We ran r²SCAN on N₄W₂Zr (Pnnm, no. 58) and found that its formation energy is -1.1 eV/atom. When B₆Be₂ScZr₃ (P6/mmm, no. 191) is calculated with r²SCAN, the computed band gap is 0.0 eV. When HfSe₄Sn₂ (Pbam, no. 55) is calculated with r2SCAN+rVV10, the formation energy is -0.9 eV/atom. When K₃SbSe₃ (P2₁3, no. 198) is calculated with HSE06, the computed least direct gap is 3.14 eV. We ran r2SCAN+rVV10 on KAl2GeAs (P21/c) and found that its lattice thermal conductivity along a at 300 K by the Boltzmann equation in r2SCAN is 2.75 W/(m K), its lattice thermal conductivity along b at 300 K by the Boltzmann equation in r2SCAN is 6.58 W/(m K), its lattice thermal conductivity along c at 300 K by the Boltzmann equation in r2SCAN is 7.10 W/(m K), its free path beyond which half of the heat is carried at 300 K by the Boltzmann equation in r2SCAN is 27.9 nm, its mean lattice thermal conductivity with one isotope of each element at 300 K by the Boltzmann equation in r2SCAN is 5.57 W/(m K) and its share of the heat-carrying phonons' scattering that is by four-phonon collisions at 300 K by the Boltzmann equation in r2SCAN is 10.2 %. Experimentally, MnO3Si (P-1) has a volume of 11.60 Å³/atom (diffraction). We ran r2SCAN+U on rhodonite (MnO₃Si) and found that its volume is 12 Å³/atom. We ran r2SCAN+U on B₂MgNiO₆(10-14) (R-3, no. 148) (spin polarization neglected) and found that its surface energy is 1.1 J/m2. When AsCsSe₄Sr (P2₁2₁2₁, no. 19) is calculated with Boltzmann equation in r2SCAN+rVV10, the mean width of the phonons, as a share of their frequency, in r2SCAN with dispersion forces at 300 K is 25.9 %. We ran HSE06 on O₅TiW (Amm2, no. 38) (spin polarization neglected) and found that its computed band gap is 0.8 eV. We ran r2SCAN+rVV10 on InAsSe3 (C2/m) and found that its formation energy is -0.4 eV/atom. When Al₂As₄BeSi(102) (I-42m, no. 121) is calculated with r²SCAN, the surface energy is 0.9 J/m2. When AlO₄Sb (P2/c, no. 13) is calculated with an independent-particle absorption spectrum (r2SCAN, shifted to G0W0's gap), the computed height of the onset of absorption above the band gap is 0.09 eV, the birefringence at 589 nm is 0.041 and the refractive index at 589 nm is 1.85. When Cu2AgSnP7 (P21) is calculated with strained cells' stresses (r2SCAN), the longitudinal modulus, as AMSET was given it is 136 GPa. We ran HSE06 on Ba₃Ir₂O₉ (P-6m2, no. 187) and found that its computed least direct gap is 2.16 eV, its density is 7.43 g/cm³ and its energy above competing phases is 15 meV/atom. We ran HSE06+D3 on HP3-S₂Si and found that its computed band gap is 3.8 eV. When Na₂S₄SiZn (Pc, no. 7) is calculated with r2SCAN+rVV10, the volume is 21 Å³/atom.